Calculated properties

tetragonal Ni<sub>5</sub>Au (space group P4/mmm)
functional: EAM (force field)
volume per atom: 12 A^3/atom

rhombohedral aluminium monotelluride (space group R3m), at 2 GPa
functional: PBEsol+D3(BJ)
volume per atom: 27 A^3/atom

rhombohedral BaAu<sub>3</sub> (space group R-3m)
functional: r2SCAN
volume per atom: 26 A^3/atom

FeGe2 (space group P42/mnm)
functional: r2SCAN
volume per atom: 16 A^3/atom

rhombohedral NaLuSb<sub>2</sub>O<sub>6</sub> (space group R3)
functional: WC
remark: doubtful: it relaxed to a cell whose proportions differ from the given one's by over 8%
volume per atom: 14 A^3/atom

CaPt2SiGe (space group I4mm)
functional: SevenNet-l3i5 (machine-learned potential)
volume per atom: 19 A^3/atom

tetragonal AgZn<sub>2</sub>GaS<sub>4</sub> (space group I-42m)
functional: SevenNet-0 (machine-learned potential)
volume per atom: 21 A^3/atom

NiPdZn2As2 (space group P-4m2), -1.5% uniaxial strain along [100]
functional: HSE12s
volume per atom: 16 A^3/atom

monoclinic Al<sub>5</sub>P<sub>2</sub>SbAs<sub>2</sub> (space group C2)
functional: GFN1-xTB (tight binding)
volume per atom: 22 A^3/atom

CsAg5Bi2 (space group P3m1)
functional: PBEsol
volume per atom: 27 A^3/atom

NaBC (space group P63/mmc), -3% biaxial strain in the (0001) plane
functional: PET-OMat-S (machine-learned potential)
volume per atom: 9 A^3/atom

tetragonal BaSr<sub>2</sub>MgO (space group P4/mmm)
functional: WC
volume per atom: 30 A^3/atom

hexagonal FrLaO<sub>2</sub> (space group P6<sub>3</sub>/mmc)
functional: PBEsol
volume per atom: 21 A^3/atom

rhombohedral Ti<sub>2</sub>W<sub>3</sub> (space group R-3m), +1% isotropic strain within the (0001) plane
functional: PBEsol
volume per atom: 16 A^3/atom

B2 CoGa, -1% [001] uniaxial strain
functional: LAK
volume per atom: 12 A^3/atom
measured: unstrained CoGa (Pm-3m): volume 11.98 Å³/atom (diffraction)

Sr6Sb2AsBr3 (space group C2/m)
functional: PBEsol
volume per atom: 34 A^3/atom

monoclinic Pb<sub>4</sub>SnSe<sub>5</sub> (space group C2/m)
functional: LDA
volume per atom: 27 A^3/atom

KMgBi (space group P4/nmm)
functional: LDA
volume per atom: 32 A^3/atom

rhombohedral Sr<sub>2</sub>Au<sub>3</sub>Sn (space group R-3m)
functional: PBEsol
volume per atom: 23 A^3/atom

tetragonal Mg<sub>2</sub>Sc<sub>2</sub>Ag<sub>3</sub>Zn (space group P-4m2)
functional: PET-OMat-S (machine-learned potential)
volume per atom: 19 A^3/atom

cubic Ni<sub>6</sub>BSn<sub>2</sub> (space group Fm-3m)
functional: HSE12
volume per atom: 12 A^3/atom

orthorhombic Sr<sub>2</sub>Cu<sub>3</sub>O<sub>5</sub> (space group Cmmm)
functional: SevenNet-0 (machine-learned potential)
volume per atom: 14 A^3/atom

tetragonal VAuGa<sub>2</sub> (space group P4/mmm)
functional: PBEsol
volume per atom: 15 A^3/atom

rhombohedral ScNbC<sub>2</sub> (space group R-3m)
functional: PET-OMat-S (machine-learned potential)
volume per atom: 12 A^3/atom

rhombohedral Ba<sub>3</sub>Mg<sub>3</sub>SbAs<sub>2</sub>H<sub>3</sub> (space group R3)
functional: PBEsol
volume per atom: 22 A^3/atom

HgZn3S2Te2 (space group R3m)
functional: vdW-DF3-opt2
volume per atom: 25 A^3/atom

monoclinic Ag<sub>2</sub>GeS<sub>3</sub> (space group Cc), +0.5% isotropic strain within the (010) plane
functional: PET-OMAD-S (machine-learned potential)
volume per atom: 22 A^3/atom
measured: unstrained Ag2GeS3 (Cmc21): volume 22.06 Å³/atom (diffraction)

Ca2CdZnTe2Se2 (space group Pmm2)
functional: PBEsol
volume per atom: 33 A^3/atom

cubic Y<sub>3</sub>GaC (space group Pm-3m)
functional: HSE03
volume per atom: 23 A^3/atom

trigonal Pb<sub>2</sub>SnS<sub>2</sub>Se (space group P3m1)
functional: PBEsol
volume per atom: 26 A^3/atom

MgZnHg4Se4Te2 (space group Cm), at 4 GPa
functional: PBEsol
volume per atom: 27 A^3/atom

orthorhombic BeHgZnS<sub>3</sub> (space group Imm2), -1.5% isotropic strain within the (100) plane
functional: r2SCAN
volume per atom: 19 A^3/atom